compound, symmetry, system, theory, remark, result, measured
Au, -, -, PBE, -, compression modulus 147 GPa, bulk modulus 180 GPa (fcc)
tetragonal CsNaSn2Cl6, "P4/mmm, #123", -, PET-OMat-S (machine-learned potential), -, E_form -1.47 eV atom⁻¹, -
rhombohedral Li2ZrMoO6, "R3, #146", -, PET-OMAD-S (machine-learned potential), -, minimum optical phonon frequency ω_min at the Γ point (imaginary modes negative) 155.7 cm^-1, -
trigonal NiPtS2, "P-3m1, #164", -, PBEsol, -, cell volume per atom 14.5 Å³ per atom, -
orthorhombic HfTi3O8, "Cmmm, #65", +1% biaxial strain in the (001) plane, HSE06, -, calculated band gap 3.51 eV, -
anatase HfO2, -, -, SevenNet-0 (machine-learned potential), -, elastic-constant Debye temperature TD 335.7 K, "HfO2 (P21/c): Debye temperature 484 K (polycrystal, from elastic constants, from sonic-resonance elastic moduli)"
monoclinic LiNbO3, "C2/m, #12", -, PW91, -, E_form -2.63 eV atom⁻¹, "LiNbO3 (rhombohedral, R3c): formation enthalpy -1342 kJ/mol (powder, 298 K, oxide melt solution calorimetry with thermochemical cycle)"
CdCuAl4O8, F-43m, -1% biaxial strain in the (001) plane, SevenNet-0 (machine-learned potential), -, total energy per atom referenced to zero strain 0.944 meV atom⁻¹; mean in-plane stress σ∥ (positive = tensile) -1.474 GPa, -
LiAgSe, P4/nmm, on the lattice of LiAgS, PBEsol, -, average nearest-neighbor distance 2.514 angstrom; ⟨d⟩ from the Se site to its 9 NNs 2.613 angstrom, -
tetragonal Ta2NbWCo12, "I4/mmm, #139", +1.6% biaxial strain in the (001) plane, PBEsol, -, a 7.285 angstrom; length of lattice vector c 7.060 angstrom; density 11.93 g/cc; average nearest-neighbor distance 2.519 angstrom; min. Ta–1NN distance 2.542 angstrom; longest Ta bond length in the first coordination shell 2.576 angstrom, -
MoReTe4, P-6m2, -, LDA, -, calculated band gap 0.00 eV, -
Sr2PdTeO6, I4/m, on the lattice of Sr2NiTeO6, PBEsol, -, average nearest-neighbor distance 2.072 angstrom; ⟨d⟩ from the Pd site to its 6 NNs 2.057 angstrom, -
tetragonal HfZrO4, "I41/a, #88", -, PW91, doubtful: it includes the strain energy of another functional's geometry, relative energy E_rel (reference: Pc structure) 21.47 meV atom⁻¹, -
Mn2PBr, P3m1, -, PET-OMat-S (machine-learned potential), not the ground state; doubtful: it relaxed to a cell whose proportions differ from the given one's by over 8%, E_form -0.09 eV atom⁻¹, -
monoclinic PbZn3Se2Te2, "Cm, #8", +1.2% biaxial strain in the (010) plane, PBE+D3, -, cell volume per atom 29.5 Å³ per atom, -
tetragonal RuCoSnAl, "P4mm, #99", -, MACE-MPA-0 (machine-learned potential), -, Voigt–Reuss–Hill shear modulus 81.00 GPa; Young's modulus (Voigt–Reuss–Hill average) 210.2 GPa; single-crystal elastic constant C11 279.6 GPa; single-crystal elastic constant C12 123.7 GPa; single-crystal elastic constant C13 122.0 GPa; single-crystal elastic constant C33 264.8 GPa, -